[DFT-r2SCAN] Ge2ZrSiO6 (space group Pmm2, No. 25), with the lattice vectors of Ge2ZrTiO6: calculated bandgap energy = 2.00 eV
[DFT-HSE06] Cs2Pb2Cl3I3 (space group P-4m2, No. 115), at p = 6 GPa: calculated bandgap energy = 2.07 eV
[GLLB-SC] TlGaS2 (space group I4/mcm): calculated bandgap energy = 1.79 eV [measured: TlGaS2 (monoclinic layered, C2/c): band gap = 2.46 eV (300 K)]
[DFT-r2SCAN] Hf3Nb2O10 (space group I4/mmm, No. 139), +2.4% (001) biaxial strain, out-of-plane dimension fixed: calculated bandgap energy = 0.00 eV
[LDA (VWN)] Zr4WC5 (space group R-3m, No. 166), -1% (0001) biaxial strain: calculated bandgap energy = 0.00 eV
[DFT-PBE] Zr2Nb2MoC5 (space group R-3m): calculated bandgap energy = 0.00 eV
[GW (G0W0@LDA)] wurtzite GaP (space group P63mc): calculated bandgap energy = 1.96 eV [measured: GaP (P63mc): band gap = 2.19 eV (nanostructure, film, 10 K, photoluminescence excitation)]
[DFT (LDA)] Mn2HfTiO6 (space group R3, No. 146): calculated bandgap energy = 0.63 eV
[DFT (LDA)] WMoSSe3 (space group P3m1, No. 156), +3% (0001) biaxial strain, out-of-plane dimension fixed: calculated bandgap energy = 0.24 eV
[DFT (LDA)] Ta4NiAl11 (space group C222, No. 21): calculated bandgap energy = 0.00 eV
[mBJ] Y2Sc3In2N7 (space group Imm2, No. 44): calculated bandgap energy = 1.86 eV
[DFT-PBEsol] cubic KCdF3 (space group Pm-3m): calculated bandgap energy = 2.87 eV
[DFT-PBE] AgCu2AuSn2 (space group I4mm, No. 107), +2% (100) biaxial strain: calculated bandgap energy = 0.00 eV
[mBJ] Y3AlO6 (space group R3, No. 146), -3.6% [11-20] uniaxial strain, lateral dimensions fixed: calculated bandgap energy = 6.22 eV
[DFT-PBE] ScVCl8 (space group P2, No. 3): calculated bandgap energy = 0.51 eV
[PBE0] berndtite (SnS2) (space group P-3m1, No. 164), +1.6% (0001) biaxial strain: calculated bandgap energy = 2.48 eV [measured: unstrained SnS2 (P-3m1): band gap = 2.34 eV (indirect absorption edge at 5-300 K)]